Formula	Space group	Case	Method	V/N [Å^3/atom]	measured
Ag	Fm-3m	-	PBEsol	16.6	volume 17.05 Å³/atom (293 K, diffraction)
8H-SiC	P63mc	+1.5% uniaxial strain along [11-20]	Tersoff (force field)	10.5	unstrained SiC (8-layer polytype, P63mc): volume 10.34 Å³/atom (diffraction)